DFT results

r2SCAN gives PbZn2PSb in P4mm (at 1 GPa) a density of states N(E) averaged over approximately EF ± 0.2 eV of 0.353 states/eV per atom. MACE-MPA-0 (machine-learned potential) predicts that Sr2HfRuO6 in I4/m (remark: without LO-TO splitting) has a highest Γ-point phonon frequency of 730 cm^-1. PBEsol predicts that Zr4Nb2C3N3 in P-3m1 has an a-axis length of 3.213 Å, a lattice constant c of 15.76 Å, a calculated density of 7.411 g/cm^3, an average nearest-neighbor distance ⟨dNN⟩ of 2.257 Å, a shortest C–neighbor distance in the first coordination shell of 2.214 Å and a maximum distance from C to its first-shell neighbors of 2.284 Å. HSE06@PBE predicts that Hg3AsSe4I in P63mc (+2.25% shear strain between [1-100] and [11-20]) has a calculated energy band gap of 1.9 eV. Experimentally, Hg3AsSe4I (P63mc) has an optical gap of 2.13 eV (taken as an indirect gap, at an unstated temperature, from a Tauc plot of absorption, on a single crystal). PET-OMAD-S (machine-learned potential) predicts that WN in P63mc (+1.5% biaxial strain in the (0001) plane) has an atomic volume of 12 Å^3/atom. In the lab, unstrained WN (P-6m2) shows a volume of 10.23 Å³/atom (diffraction). r2SCAN gives Cs2LiInCl6 in P4/mmm an orientationally averaged effective hole mass (harmonic average) of 1.764 m_0. PBEsol gives Li2BiNbO6 in R3 (-0.5% (0001) biaxial strain) (remark: doubtful) an orientationally averaged effective hole mass (harmonic average) of 2.429 m_0. Stillinger-Weber (force field) predicts that Zn5S4Se in R3m (-1% uniaxial strain along [0001]) has an atomic volume of 20 Å^3/atom. PET-MAD-S 1.6 (machine-learned potential) predicts that Cd3F2Br4 in I4/mmm has an atomic volume of 30 Å^3/atom. r2SCAN predicts that GeBiSbSe4 in R3m (remark: doubtful: it includes the strain energy of another functional's geometry) has a formation energy per atom of -0.3 eV/atom. LDA gives WRu3 in Pmmm a formation energy per atom of 0.1 eV/atom. r2SCAN predicts that Ni3Zn2Ga in P4/mmm has a density of states N(E) averaged over approximately EF ± 0.2 eV of 0.490 states/eV per atom.